Crystal  Space group  System  Theory  Remark  Calculated minimum direct energy gap [eV]  expt.
KBiS2  R-3m  (11-20) surface, 6.2 Å film  HSE06@PBE  -  1.440  bulk KBiS2 (alloy, Fm-3m): band gap = 1.23 eV (diffuse reflectance)
2H-aluminum phosphide(11-20) slab  -  9.7 Å thick film  DFT-r2SCAN  -  2.336  bulk AlP (cubic, F-43m): smallest direct gap = 3.6 eV (4.2 K, at Γ point)
LiBGeO4(100) slab  I-4, tetragonal  6.8 Å thick film  DFT-HSE06  -  4.296  -
BiSbSeTe2  R3m, rhombohedral  -  revPBE+D3(BJ)  doubtful: the gap is so narrow that the bands may be crossed or inverted  0.115  -